NbTaP2 [P-6m2]
functional: PBEsol
lowest zone-center optical phonon frequency (negative if imaginary): 134.1 1/cm

Nb2Ti3ZrN6 [P4/mmm], +3% uniaxial deformation along [100]
functional: r2SCAN
volume: 10.6 A^3/atom

Ca2EuAl3Si3 [P63/mmc]
functional: PBE+U
a: 4.219 Å
lattice parameter c: 26.63 Å

3R-calcium disilicide [R-3m], (0001) biaxial strain, ε = -2.4%
functional: PET-OMat-S (machine-learned potential)
remark: without LO-TO splitting
highest-frequency Γ mode without LO–TO splitting: 438 1/cm
experimental value: unstrained CaSi2 (layered Zintl phase, R-3m): highest zone-centre phonon 415 cm⁻¹ (powder, Raman spectroscopy)

CoPd [Pmmn], -0.75% biaxial strain in the (010) plane
functional: PBEsol
maximum first-shell Co–neighbour separation r_max: 2.880 Å
(010) out-of-plane strain: 1.135 %

Mn2OF3 [Imma]
functional: r2SCAN
maximum local spin moment: 4.490 μ_B

Ba2RbPCl2 [P-6m2]
functional: PET-OMat-S (machine-learned potential)
lowest zone-center optical phonon frequency (negative if imaginary): 29.38 1/cm

Bi3Sb [Pm]
functional: PET-OMAD-S (machine-learned potential)
lowest zone-center optical phonon frequency (negative if imaginary): 30.40 1/cm

B1 zinc oxide
functional: LDA
remark: doubtful: it includes the strain energy of another functional's geometry
relative energy vs. the wurtzite polymorph: 108.0 meV per atom

ThCN [C2/m], (100) biaxial strain, ε = -1%
functional: SevenNet-l3i5 (machine-learned potential)
total energy per atom referenced to zero strain: 1.533 meV per atom
mean in-plane stress (negative in compression): -1.435 GPa

YCI, two-dimensional structure, uniaxial ΔL/L0 = +4.5% along the in-plane direction orthogonal to a shortest lattice vector
functional: LDA
in-plane transverse strain: -0.478 %

Zr2LaNaO6 [P4/mmm]
functional: SevenNet-0 (machine-learned potential)
remark: without LO-TO splitting
highest-frequency Γ mode without LO–TO splitting: 751 1/cm

Al2NiCo [P4/mmm], (100) biaxial strain, ε = -1.2%
functional: PBE
computed energy band gap: 0.00 eV

NbTaC2 [P-3m1]
functional: PBEsol
remark: without LO-TO splitting
highest-frequency Γ mode without LO–TO splitting: 622 1/cm

CsS2 [I4/mmm]
functional: r2SCAN
volume: 35.6 A^3/atom

Cr2GaCuSe6 [R3], +0.5% uniaxial deformation along [0001]
functional: HSEsol
computed energy band gap: 0.00 eV

B20 RuGe [P213]
functional: PBEsol
remark: doubtful: the gap is so narrow that the bands may be crossed or inverted
computed Eg (direct): 0.253 eV
experimental value: band gap 0.15 eV (B20 cubic, ceramic, electrical resistivity)

cubic perovskite lead hafnate
functional: PBEsol
lowest zone-center optical phonon frequency (negative if imaginary): -112.3 1/cm

Co3PtGe2Si2 [Pm]
functional: PET-OMat-S (machine-learned potential)
K0: 167 GPa

GeBiSbTe4 [C2/m]
functional: PBEsol
minimum distance from Sb to its nearest neighbors: 3.009 Å
maximum first-shell Sb–neighbour separation r_max: 3.256 Å

Hg2MnS3 [I-4m2], (100) biaxial strain, ε = +0.5%
functional: PBEsol
lattice parameter c: 17.28 Å
density: 6.540 g/cm3
mean nearest-neighbour distance: 2.445 Å
minimum distance from Mn to its nearest neighbors: 2.354 Å
maximum first-shell Mn–neighbour separation r_max: 2.356 Å
(100) out-of-plane strain: -0.559 %

HfSiCN [R3m]
functional: PBEsol
density: 9.737 g/cm3
mean nearest-neighbour distance: 2.075 Å
a: 2.989 Å
lattice parameter c: 15.38 Å
average distance from the Si site to its 6 nearest neighbors: 2.039 Å

GaAl5P3Sb3 [Cm], -1% uniaxial strain along [010]
functional: LDA
maximum first-shell P–neighbour separation r_max: 2.457 Å
average transverse strain: 0.276 %

Cd3Mg3SeTe5 [P3m1], [11-20], [1-100] shear strain component = +3%
functional: PBE
mean nearest-neighbour distance: 2.787 Å
minimum distance from Cd to its nearest neighbors: 2.691 Å
maximum first-shell Cd–neighbour separation r_max: 2.868 Å